{"compound": "cubic LaOF", "space_group": "F-43m, no. 216", "system": "(110) facet, 6.1 Å thick layer", "method": "PBE", "calculated energy gap [eV]": 3.33}
{"compound": "monoclinic CdCN2", "space_group": "C2/m, no. 12", "method": "PBEsol", "mean atomic volume [Å^3/atom]": 13.1, "lab value": "CdCN2 (R-3m): volume = 13.10 Å³/atom (diffraction)"}
{"compound": "orthorhombic Ca3SiO", "space_group": "Imma, no. 74", "method": "PBEsol", "formation energy per atom [eV/atom]": -1.55}
{"compound": "rhombohedral Au2CuSn3", "space_group": "R-3c, no. 167", "system": "indium substituting for gold (InAu), 25% In doping", "method": "PBEsol", "length of lattice vector a [Å]": 7.620, "mean distance between the dopant and its 8 nearest neighbours [Å]": 2.914, "change in average atomic volume [%]": 4.577}
{"compound": "Ge", "system": "(001) facet, 14.4 Å film with H-terminated surfaces", "method": "HSE06", "calculated energy gap [eV]": 1.27}
{"compound": "orthorhombic ordered BaGe0.5Si0.5", "space_group": "Amm2, no. 38", "system": "(010) facet, 10.0 Å thick layer", "method": "AM05", "workfunction [eV]": 1.15}
{"compound": "hexagonal W2MoN3", "space_group": "P-6m2, no. 187", "system": "neutral nitrogen vacancy defect (VN) (next to 6 W), 24-site supercell, all Δμ = 0 relative to the elemental phases", "method": "PBEsol", "defect formation energy [eV]": 0.56}
{"compound": "rhombohedral ordered GaP0.2As0.8", "space_group": "R3m, no. 160", "method": "PET-MAD-S 1.6 (machine-learned potential)", "remark": "without LO-TO splitting", "highest Γ-point phonon frequency [cm-1]": 356}
{"compound": "orthorhombic ordered LaNi2Si1.5Ge0.5", "space_group": "Amm2, no. 38", "method": "revPBE", "calculated energy gap [eV]": 0.00}
{"compound": "monoclinic SrVN2", "space_group": "P21/c, no. 14", "method": "HSE06", "calculated smallest direct gap [eV]": 1.393}
{"compound": "antifluorite Na2Te", "system": "neutral interstitial lithium (Li(i)), supercell size: 24 atoms, chemical potential limit: Te-rich", "method": "PBE", "remark": "doubtful: it includes the strain energy of another functional's geometry", "defect formation energy [eV]": 0.93}
{"compound": "chalcopyrite ZnGeP2", "space_group": "I-42d", "system": "(110) surface, 3.8 Å film", "method": "PBE", "remark": "doubtful: it includes the strain energy of another functional's geometry", "γ_surf [J/m²]": 0.57}